Mo3S6Se2Ta (Pm), +2% biaxial strain in the (001) plane by GFN1-xTB (tight binding) -> density of states within about 0.4 eV of the Fermi level 0.342 states/eV per atom
wurtzite MgTe, +1.5% biaxial strain in the (10-10) plane by DFT-PBEsol -> volume 33.9 Å³ per atom [experiment: unstrained MgTe (P63mc): volume 33.00 Å³/atom (diffraction)]
CdBeSeTe (Pmm2) by PBE+D3 (remark: doubtful: it includes the strain energy of another functional's geometry) -> energy of formation -0.45 eV per atom
sodium indium selenide NaInSe2 (R-3m) by DFT-PBE -> theoretical smallest direct gap 1.122 eV